First-principles data

- Al3As2Sb [Imm2], +2% biaxial strain in the (001) plane: DFT-PBE E(ε) − E(0) 6.121 meV atom⁻¹, average in-plane normal stress (+ tensile, − compressive) 1.843 GPa
- Au2Nb3S6Te [P-62m]: DFT-PBEsol volume per atom 18.5 Å³ per atom
- Al2Co2O9Y2 [Pbam]: PBE+U calculated Eg sampled on the k-grid (possibly larger than the full-zone gap, set to 0 when less than 0.1 eV) 1.60 eV
- cubic SZO, at 5 GPa: DFT-PBEsol average electron effective mass 0.46 m₀
- HfN5Nb2Ti2 [R-3m], -2.4% uniaxial strain along [11-20]: PET-MAD-S 1.6 (machine-learned potential) E(ε) − E(0) 4.994 meV atom⁻¹, applied uniaxial stress (σ > 0 for tension) -6.332 GPa
- Al3N8Sc5 [R-3m], -1.5% uniaxial strain along [1-100]: SevenNet-l3i5+D3(BJ) (machine-learned potential) volume per atom 10.0 Å³ per atom
- CrFe2BAs [Cmcm]: DFT-PBE formation energy -0.01 eV per atom
- BiSbSe2Te [R3m], +1.5% biaxial strain in the (0001) plane, other dimensions held: hybrid DFT (HSE06) calculated E_gap 0.71 eV; vs lab value: unstrained BiSbSe2Te (phase not stated): band gap = 0.3 eV (single crystal, approximate, bulk gap of topological insulator)
- BaCaHfO6Zr [F-43m]: DFT (r2SCAN) formation energy -3.60 eV per atom
- HfNbTi2O8 [P2]: MACE-MPA-0 (machine-learned potential) compression modulus 152 GPa
- CN5Ti6 [P2/m]: DFT (r2SCAN) average DOS within approximately ±0.4 eV of the Fermi level 0.383 states/eV per atom
- As2B3InN2 [Pmm2]: DFT (r2SCAN) (remark: doubtful) average DOS within approximately ±0.2 eV of the Fermi level 0.024 states/eV per atom
- LuPd2Si2 [I4/mmm]: DFT (r2SCAN) density 8.904 g/cm^3, average distance from each atom to its closest neighbor 2.512 Å, length of lattice vector a 4.081 Å, lattice parameter c 9.940 Å, average nearest-neighbor distance at the 4-coordinate Pd site 2.442 Å
- CoFeGeO4 [Pnma]: PBE+U length of lattice vector a 10.66 Å, unit cell dimension b 6.178 Å, lattice parameter c 4.990 Å
- Pb2SSe, sheet, -0.75% biaxial strain in its plane: DFT-PBEsol (remark: doubtful) ionisation energy 4.32 eV
- SSeV, atomically thin sheet, on the lattice of MoSSe: DFT-PBEsol (remark: doubtful) E_vac − EF 5.48 eV
- MoS4W, atomically thin sheet, +4% biaxial strain in its plane: DFT-PBE conduction band minimum below the vacuum level 4.70 eV
- Hg3SeTe2 [P-3m1], at 1 GPa: SCAN (remark: doubtful) average DOS within approximately ±0.2 eV of the Fermi level 0.516 states/eV per atom
- Al5As4InP2 [Pmm2]: HSE06@PBE calculated E_gap 1.89 eV
- SiC [P-6m2], +3.6% biaxial strain in the (0001) plane, other dimensions held: rev-vdW-DF2 (remark: without LO-TO splitting) highest phonon wavenumber at q = 0 (without LO–TO splitting) 867 cm^-1; vs lab value: unstrained SiC (3C (zinc blende), F-43m): highest zone-centre phonon = 797.5 cm⁻¹ (292 K, FTIR reflectance)
- Fe2CoCu [Cmmm]: DFT-PBEsol (remark: doubtful) unit cell dimension b 7.019 Å
- C40 tantalum disilicide: DFT-PBE elastic constant C33 460.9 GPa, elastic constant C44 135.9 GPa; vs lab value: C33 = 476.7 GPa (at room temperature, by resonant ultrasound spectroscopy), C44 = 143.7 GPa (295 K, resonant ultrasound spectroscopy)
- CaHf4O8 [R-3m]: DFT-PBEsol density 7.657 g/cm^3, average distance from each atom to its closest neighbor 2.129 Å, length of lattice vector a 6.285 Å, lattice parameter c 16.77 Å, average nearest-neighbor distance at the 6-coordinate Hf site 2.124 Å
- hexagonal WO3 [P6/mmm]: DFT-PBE volume per atom 15.4 Å³ per atom; vs lab value: volume = 14.99 Å³/atom (diffraction)
- ClCu3S3Te [R3m], -2.4% biaxial strain in the (10-10) plane, other dimensions held: DFT-PBE (remark: without LO-TO splitting) highest phonon wavenumber at q = 0 (without LO–TO splitting) 348 cm^-1; vs lab value: unstrained ClCu3S3Te (R3m): highest zone-centre phonon = 359 cm⁻¹ (powder, Raman)
- MoSSe [P-6m2], -1% uniaxial strain along [0001]: DFT (LDA) volume per atom 18.0 Å³ per atom
- Br4CaCd [C2/m], on the lattice of CaCdCl4: DFT (LDA) calculated min. direct gap 2.804 eV
- Al3As5Ga3Sb [Cm], +2% biaxial strain in the (001) plane: DFT (r2SCAN) direction-averaged hole mass mh (harmonic mean) 0.176 m₀, E(ε) − E(0) 9.050 meV atom⁻¹, average in-plane normal stress (+ tensile, − compressive) 2.987 GPa
- InS3Zr2 [P-3m1], on the lattice of Zr2InSe3: DFT-PBE average DOS within approximately ±0.2 eV of the Fermi level 0.553 states/eV per atom
- GeMoSi7W3 [Pm]: DFT (r2SCAN) average DOS within approximately ±0.4 eV of the Fermi level 0.110 states/eV per atom
- G-phase Mn6Ni16Si7: DFT-PBE magnetization M 0.77 μB/atom
- Ba2NiWO6 [Fm-3m]: DFT-PBEsol (remark: doubtful) direction-averaged hole mass mh (harmonic mean) 0.725 m₀